At the PBE+D3(BJ) level, MoReS2Se2 (space group Cm, #8) shows a DOS within ~0.4 eV of EF of 0.402 states/eV per atom.
At the PBE level, half-Heusler ScPdSb (space group F-43m) shows a calculated Eg (direct) of 1.110 eV.
According to PBE, Ga6PNAs3Sb (space group Cm, #8) has a lattice parameter along the a axis of 17.13 Å, a lattice parameter b of 3.955 Å, a c-axis lattice parameter of 7.937 Å, a calculated density of 5.141 g/cm3, a mean NN distance of 2.326 Å and an angle between the a and c axes of the conventional cell of 103.3 degrees.
At the PBE level, MnFeNi6 (space group P4/mmm) shows a DOS within ~0.2 eV of EF of 0.722 states/eV per atom, a spin polarisation in the vicinity of the Fermi level of -42.08 % and a largest atomic spin magnetic moment of 3.358 Bohr magnetons.
According to r2SCAN, pyrite-type platinum diarsenide has a VRH Poisson's ratio of 0.237, a polycrystalline longitudinal elastic wave velocity vl of 5.187 km/s, a polycrystalline shear wave velocity of 3.046 km/s and a Debye temperature derived from elastic moduli of 383.0 K. Experimentally, PtAs2 (Pa-3) has a Debye temperature of 325 K (approximate).
According to PBE, GeBi2Se2Te2 (space group I-4m2, #119) (external pressure of 4 GPa) has a lattice parameter along the a axis of 5.901 Å, a c-axis lattice parameter of 11.81 Å, a calculated density of 7.299 g/cm3, a mean NN distance of 2.905 Å, a shortest center-to-vertex distance in the Se coordination polyhedron of 2.949 Å and a maximum distance from Se to its first-shell neighbors of 2.951 Å.
At the PBEsol level, ordered Ta0.25Nb0.75P (space group C2, #5) (under uniaxial strain of +0.75% in the [100] direction) shows a calculated energy gap of 0.00 eV.
According to GLLB-SC, Nb2SnO6 (space group P-3m1) (at 2 GPa) (remark: doubtful) has a CBM effective mass of 1.67 m_0.
At the PBEsol+D3(BJ) level, antifluorite dipotassium monosulfide shows an atomic volume of 31.3 Å³ per atom. As measured, it has a volume of 33.65 Å³/atom (diffraction).
At the PBEsol level, Sr2SiMnO6 (space group P-3m1, #164) (remark: not the ground state) shows a formation energy per atom of -2.60 eV per atom.
At the r2SCAN level, Na2Mn2PAs (space group P4mm, #99) (FM spin arrangement) shows a magnetization M of 0.76 μ_B/atom.
At the LAK level, Na2CuNbO4 (space group P-6m2, #187) (remark: doubtful: it includes the strain energy of another functional's geometry) shows a formation energy per atom of -1.91 eV per atom.
At the SevenNet-l3i5 (machine-learned potential) level, MoCo2Al (space group Fm-3m, #225) (under uniaxial strain of +1.5% in the [001] direction) shows an atomic volume of 12.7 Å³ per atom.
According to LDA, Ni3Au3InSn (space group Pmm2, #25) has a DOS within ~0.2 eV of EF of 0.830 states/eV per atom, a spin polarisation in the vicinity of the Fermi level of -20.52 % and a largest atomic spin magnetic moment of 0.285 Bohr magnetons.
At the PBEsol level, Heusler VMn2Al (remark: doubtful: the average over energy may be far from the value at the Fermi level itself, and can even change the other way) shows a spin polarisation in the vicinity of the Fermi level of -78.02 %.
According to PBEsol, a sheet of PbS (on the lattice of PbSe) has a lowest zone-center optical phonon frequency (negative if imaginary) of -60.72 cm^-1.
According to PET-OMat-S (machine-learned potential), ZrTaN2 (space group P-3m1, #164) has an atomic volume of 11.8 Å³ per atom.
According to RPBE, a 2D sheet of boron nitride (BN) has an average in-plane Young's modulus Y2D of 275.1 N/m.
According to PET-OMat-S (machine-learned potential), CdZn3SO3 (space group Pm, #6) (+1.5% (001) biaxial strain, out-of-plane dimension fixed) has a lowest zone-center optical phonon frequency (negative if imaginary) of 45.05 cm^-1.
According to PBE+D3(BJ), W3MoS4Te4 (space group Pm, #6) (under uniaxial strain of +3% in the [010] direction) has a calculated energy gap of 0.00 eV.
According to PET-OMat-S (machine-learned potential), ordered Mg0.25Zn0.75S (space group P3m1, #156) (-0.75% isotropic strain within the (0001) plane) has an elastic strain energy of 1.021 meV/atom and an average in-plane stress (tensile positive) of -1.034 GPa.
At the PBEsol level, Cu2AlGaO4 (space group Imm2) shows an atomic volume of 10.4 Å³ per atom.
At the r2SCAN level, zinc-blende GaN (space group F-43m) shows an atomic volume of 11.4 Å³ per atom. Measurements on GaN (P63mc) find a volume of 11.52 Å³/atom (diffraction).
According to PET-MAD-S 1.6 (machine-learned potential), a 2D sheet of AgGaSSe has an average in-plane Young's modulus Y2D of 19.27 N/m.